Formula; Symmetry; lab value; Functional; Result
KCuTiS3; Cmcm; -; r2SCAN; "density 3.40 g/cm³; energy above competing phases 17 meV/atom; cohesive energy 4.34 eV/atom"
cubic germanium monotelluride; -; -; r²SCAN+rVV10; net moment 0.00 μB/atom
Mg₂BaP₂; P-3m1, No. 164; -; perturbation theory for the dielectric response (r²SCAN); electronic permittivity behind the polarons 7.24
TiSe3; Cmcm; -; r²SCAN+rVV10; "density 5.16 g/cm³; energy above competing phases 28 meV/atom; cohesive energy 4.21 eV/atom"
SrB4O7; Pmn21; volume 8.42 Å³/atom (diffraction); r2SCAN; volume 8.4 Å³/atom
Sn₁₁PbN₁₆; P-4m2, No. 115; -; HSE06; energy of formation 0.29 eV/atom
hexagonal yttrium disilicide; -; -; r2SCAN; spin polarisation of the current, negative for the minority spin 0.0 %
AgH₃F₄; C2/m, No. 12; -; r²SCAN+D4; volume 12.2 Å³/atom